CaMn4O8 (space group R-3m), +1% biaxial strain in the (0001) plane
functional: r²SCAN
D(E) averaged from about 0.4 eV below to about 0.4 eV above E$_F$: 0.260 states/eV per atom
spin polarization near the Fermi level: -92.59 %
maximum atom-resolved spin moment: 2.451 μB

hexagonal InB$_2$As$_3$ (space group P-6m2), pressure: 4 GPa
functional: LDA
D(E) averaged from about 0.4 eV below to about 0.4 eV above E$_F$: 0.290 states/eV per atom

monoclinic NbO$_2$ (space group C2/m)
functional: PBEsol
D(E) averaged from about 0.4 eV below to about 0.4 eV above E$_F$: 0.313 states/eV per atom

orthorhombic WTiO$_4$ (space group Pmn2$_1$)
functional: r²SCAN
D(E) averaged from about 0.4 eV below to about 0.4 eV above E$_F$: 0.407 states/eV per atom

orthorhombic Zr$_3$Ta$_3$Mo$_2$Si$_4$ (space group Amm2), [100], [001] shear strain component = +1.2%
functional: PBE
D(E) averaged from about 0.4 eV below to about 0.4 eV above E$_F$: 0.650 states/eV per atom

trigonal Hf$_3$TiAl$_2$C$_2$ (space group P-3m1), P-3m1 configuration, 0% heteroatomic pairs
functional: r2SCAN+rVV10
D(E) averaged from about 0.4 eV below to about 0.4 eV above E$_F$: 0.314 states/eV per atom

orthorhombic Pt$_4$GeSi$_3$ (space group Cmc2$_1$), (001)-plane biaxial strain: +1%, cell clamped out of plane
functional: PBEsol
D(E) averaged from about 0.4 eV below to about 0.4 eV above E$_F$: 0.264 states/eV per atom
ΔE vs. the undeformed cell: 3.622 meV per atom
mean in-plane stress σ$_∥$ (positive = tensile): 3.916 GPa

orthorhombic MnFeNiO$_4$ (space group Imma), pressure: 7.5 GPa
functional: r²SCAN
D(E) averaged from about 0.4 eV below to about 0.4 eV above E$_F$: 0.257 states/eV per atom
spin polarization near the Fermi level: 99.98 %
maximum atom-resolved spin moment: 3.747 μB

tetragonal NbSe$_2$ (space group I4$_1$/a)
functional: PBE
D(E) averaged from about 0.4 eV below to about 0.4 eV above E$_F$: 0.465 states/eV per atom

trigonal Au$_4$Ga$_4$SSe$_7$ (space group P3m1)
functional: r2SCAN+D4
D(E) averaged from about 0.4 eV below to about 0.4 eV above E$_F$: 0.310 states/eV per atom

ReSSe (space group P3m1)
functional: rVV10
D(E) averaged from about 0.4 eV below to about 0.4 eV above E$_F$: 0.717 states/eV per atom

orthorhombic Ta$_2$WMoAl$_{12}$ (space group Pmmm), [001], [010] shear strain component = +4.5%
functional: r²SCAN
remark: doubtful
D(E) averaged from about 0.4 eV below to about 0.4 eV above E$_F$: 0.351 states/eV per atom

hexagonal WSe$_3$ (space group P6/mmm)
functional: PBE
D(E) averaged from about 0.4 eV below to about 0.4 eV above E$_F$: 0.719 states/eV per atom

orthorhombic WMo$_2$VS$_8$ (space group Imm2), [001], [010] shear strain component = +2.25%
functional: PBE+D3(BJ)
D(E) averaged from about 0.4 eV below to about 0.4 eV above E$_F$: 0.235 states/eV per atom
ΔE vs. the undeformed cell: 0.490 meV per atom
shear stress component: 0.400 GPa

monoclinic TiIr$_3$O$_8$ (space group P2/m), +2% strain applied along the [001] axis
functional: LDA
D(E) averaged from about 0.4 eV below to about 0.4 eV above E$_F$: 0.397 states/eV per atom
ΔE vs. the undeformed cell: 1.220 meV per atom
σ (uniaxial, tension positive): 1.950 GPa

TiMoN2 (space group P-6), -1% uniaxial strain along [11-20]
functional: MS2
remark: doubtful
D(E) averaged from about 0.4 eV below to about 0.4 eV above E$_F$: 0.202 states/eV per atom

Co2Si (space group Pnma)
functional: PBE
D(E) averaged from about 0.4 eV below to about 0.4 eV above E$_F$: 0.950 states/eV per atom
spin polarization near the Fermi level: -3.33 %
maximum atom-resolved spin moment: 0.277 μB

cubic Ti$_4$Co$_7$Ge$_6$ (space group Im-3m)
functional: PBEsol
remark: doubtful
D(E) averaged from about 0.4 eV below to about 0.4 eV above E$_F$: 0.624 states/eV per atom

trigonal TaSiC$_2$ (space group P3m1), P3m1 configuration, 25% heteroatomic pairs
functional: PBEsol
D(E) averaged from about 0.4 eV below to about 0.4 eV above E$_F$: 0.241 states/eV per atom
ΔE vs. P63mc order: -87.85 meV per atom

monoclinic Co$_3$PtSi$_8$ (space group C2/m)
functional: r²SCAN
D(E) averaged from about 0.4 eV below to about 0.4 eV above E$_F$: 0.256 states/eV per atom

CoNi4Si10 (space group I4/m)
functional: LDA
D(E) averaged from about 0.4 eV below to about 0.4 eV above E$_F$: 0.230 states/eV per atom

cubic Cu$_4$Zn$_4$AsP$_3$ (space group P-43m), (001) in-plane biaxial strain of +1.5%
functional: LDA
D(E) averaged from about 0.4 eV below to about 0.4 eV above E$_F$: 0.094 states/eV per atom
mean in-plane stress σ$_∥$ (positive = tensile): 1.242 GPa

monoclinic Mo$_2$CoNiSi$_8$ (space group P2/m), pressure: 12 GPa
functional: SCAN
D(E) averaged from about 0.4 eV below to about 0.4 eV above E$_F$: 0.264 states/eV per atom

WNbSe2Te2 (space group P3m1)
functional: PBEsol
remark: doubtful
D(E) averaged from about 0.4 eV below to about 0.4 eV above E$_F$: 0.455 states/eV per atom

orthorhombic FeSe (space group Cmme)
functional: LDA
D(E) averaged from about 0.4 eV below to about 0.4 eV above E$_F$: 0.713 states/eV per atom
maximum atom-resolved spin moment: 1.143 μB

hexagonal Nb$_5$N$_6$ (space group P6$_3$/mcm), (10-10) in-plane biaxial strain of -1.6%
functional: PBE
D(E) averaged from about 0.4 eV below to about 0.4 eV above E$_F$: 0.286 states/eV per atom
mean in-plane stress σ$_∥$ (positive = tensile): -9.051 GPa

monoclinic W$_3$Mo$_2$Si$_{10}$ (space group C2/m)
functional: r²SCAN
D(E) averaged from about 0.4 eV below to about 0.4 eV above E$_F$: 0.098 states/eV per atom

Co3NiSi8 (space group Cmmm), at 16 GPa
functional: WC
D(E) averaged from about 0.4 eV below to about 0.4 eV above E$_F$: 0.253 states/eV per atom

ScNi6AsP3 (space group P-6), on the lattice of ScRh6AsP3
functional: PBEsol
D(E) averaged from about 0.4 eV below to about 0.4 eV above E$_F$: 0.708 states/eV per atom

trigonal Sb$_2$PI (space group P3m1), pressure: 6 GPa
functional: PBE+D3(BJ)
D(E) averaged from about 0.4 eV below to about 0.4 eV above E$_F$: 0.381 states/eV per atom

C14 CaMg$_2$
functional: PBE+D3(BJ)
D(E) averaged from about 0.4 eV below to about 0.4 eV above E$_F$: 0.601 states/eV per atom

rhombohedral PtFe (space group R-3m)
functional: r²SCAN
remark: not the ground state
D(E) averaged from about 0.4 eV below to about 0.4 eV above E$_F$: 0.853 states/eV per atom
maximum atom-resolved spin moment: 3.017 μB
experiment: PtFe (P4/mmm): ordered moment 2.8 μB (for Fe)